Calculated properties

[PBE+U] ferberite (FeWO4) (space group P2/c): μ_spin(Fe) = 3.43 μ_B; vs experiment: ordered moment = 4.75 μB (for Fe, 30 K, neutron powder diffraction)
[DFT-PBE] B2 HfCo: heat of formation = -0.38 eV/atom; vs experiment: formation enthalpy = -95 kJ/mol (experimental value quoted from Guo and Kleppa)